Computed values

HfMgF<sub>6</sub> (R-3) | hybrid DFT (HSE06) | calculated minimum direct band gap: 9.92 eV
Cd<sub>2</sub>BiAs<sub>3</sub>Cl<sub>4</sub> (Pm) | hybrid DFT (HSE06) | calculated minimum direct band gap: 1.30 eV
BeB<sub>2</sub>C<sub>2</sub> (I4/mcm) | DFT (PBE) | calculated minimum direct band gap: 1.09 eV
SnCs<sub>2</sub>H<sub>2</sub>Cl<sub>4</sub> (C2/m) | r2SCAN+rVV10 | calculated minimum direct band gap: 4.50 eV
samarium scandate (SmScO<sub>3</sub>) (Pnma) | hybrid DFT (HSE06) (remark: 4f levels left out) | calculated minimum direct band gap: 6.23 eV; vs expt.: SmScO3 (Pnma): band gap 5.55 eV (film, ellipsometry)
KAgTeO3 (R3c) | hybrid DFT (HSE06) | calculated minimum direct band gap: 4.10 eV
AgCu2VTe4 (P-42m) | hybrid DFT (HSE06) | calculated minimum direct band gap: 1.28 eV
SnGa<sub>4</sub>S<sub>4</sub> (I-4) | hybrid DFT (HSE06) | calculated minimum direct band gap: 2.46 eV